Compound  Symmetry  System  Method  Atomic volume [Å^3/atom]  observed
stannite-type Cu₂ZnSiTe₄  -  -  PET-MAD-S 1.6 (machine-learned potential)  26.7  -
tetragonal Ba₃Zr₂SnO₉  #123  -  rigid-ion Morse (force field)  14.5  -
trigonal MgPbSSe  #156  -  PBEsol  30.1  -
monoclinic CoGe  #12  -  PBE  13.4  -
trigonal Sn₇Si₅  #156  -  LAK  29.9  -
orthorhombic Sn₂Si₃Ge₅  #44  uniaxial [010] strain of +1.5%  SevenNet-0 (machine-learned potential)  24.7  -
Ta3Nb3Si4  Amm2  +0.8% biaxial strain in the (001) plane  PET-OMat-S (machine-learned potential)  16.1  -
δ-HfN  -  -  LAK  11.8  volume = 11.53 Å³/atom (diffraction)
cubic CaF₂  -  -  PBEsol  13.2  volume = 13.50 Å³/atom (100 K, diffraction)
rhombohedral Ga₇N₂P₅  #160  -  GFN1-xTB (tight binding)  19.9  -
monoclinic In₂GaAlO₆  #8  -  PBE+D3(BJ)  11.6  -
orthorhombic TiTaGe₂Si₂  #22  (001)-plane biaxial strain: +1.6%  MACE-MPA-0 (machine-learned potential)  15.6  -
AuCu3-type YSn₃  -  -  PBE  26.4  -
Cu2SnS3  Cc  -  PET-OMAD-S (machine-learned potential)  19.5  volume = 20.06 Å³/atom (293 K, diffraction)
CdMgSSe  Pmm2  -  LDA  25.0  -
trigonal Se  #152  (0001)-plane biaxial strain: +2%  PET-OMat-S+D3(BJ) (machine-learned potential)  26.0  unstrained Se (P3121): volume = 27.26 Å³/atom (diffraction)